| formula | symmetry | theory | MLIP-relaxed volume [A^3/atom] | ML-potential energy of formation for structures optimised with the same potential [eV/atom] | MLIP energy above competing phases (MLIP-relaxed structures) [meV per atom] | expt. |
|---|---|---|---|---|---|---|
| orthorhombic Ag5Ge4 | Pmma, #51 | the learned potential PET-MAD, at its own relaxed structure and not DFT's | 19.66 | 0.136 | 136 | - |
| Li4O3 | P-1 | the learned potential PET-MAD, at its own relaxed structure and not DFT's | 8.45 | -1.676 | 61 | - |
| tetragonal NbGe2 | I4/mmm, #139 | the learned potential PET-MAD, at its own relaxed structure and not DFT's | 16.21 | -0.217 | 114 | NbGe2 (hexagonal, P6222): formation enthalpy = -87.1 kJ/mol (298 K, derived from disproportionation temperature and thermodynamic data) |
| triclinic WCaAg2S4 | P-1, #2 | the learned potential PET-MAD, at its own relaxed structure and not DFT's | 20.91 | -0.959 | 41 | - |
| Pd5Te4 | C2/m | the learned potential PET-MAD, at its own relaxed structure and not DFT's | 21.92 | -0.277 | 122 | - |
| tetragonal BiSbS4 | I41/a, #88 | the learned potential PET-MAD, at its own relaxed structure and not DFT's | 24.47 | -0.114 | 186 | - |
| orthorhombic W2Nb2GaS8 | Imm2, #44 | the learned potential PET-MAD, at its own relaxed structure and not DFT's | 18.55 | -0.982 | 59 | - |
| triclinic Zn3B4Sb5 | P1, #1 | the learned potential PET-MAD, at its own relaxed structure and not DFT's | 20.37 | 0.087 | 151 | - |
| TiCo5Bi | P-3 | the learned potential PET-OMATPES, at its own relaxed structure and not DFT's | 14.44 | -0.059 | 62 | - |
| orthorhombic Sc2Si2Bi | Cmcm, #63 | the learned potential PET-MAD, at its own relaxed structure and not DFT's | 22.75 | -0.568 | 131 | - |
| cubic ScAg3O3 | I4132, #214 | the learned potential PET-MAD, at its own relaxed structure and not DFT's | 12.95 | -1.372 | 130 | - |
| triclinic Al3SrGe2 | P-1, #2 | the learned potential PET-MAD, at its own relaxed structure and not DFT's | 22.21 | -0.370 | 48 | - |
| monoclinic Cu3Ni5K | P2/c, #13 | the learned potential PET-OMat, at its own relaxed structure and not DFT's | 17.45 | 0.036 | 37 | - |
| Au2O3 | P3121 | the learned potential PET-MAD, at its own relaxed structure and not DFT's | 14.44 | -0.010 | 124 | Au2O3 (Fdd2): volume = 12.95 Å³/atom (diffraction), formation enthalpy = -13 kJ/mol (by differential scanning calorimetry) |
| monoclinic Pd3B2 | Pm, #6 | the learned potential PET-MAD, at its own relaxed structure and not DFT's | 12.29 | -0.085 | 165 | - |
| tetragonal Pd2Lu | P41212, #92 | the learned potential PET-MAD, at its own relaxed structure and not DFT's | 18.31 | -0.816 | 157 | - |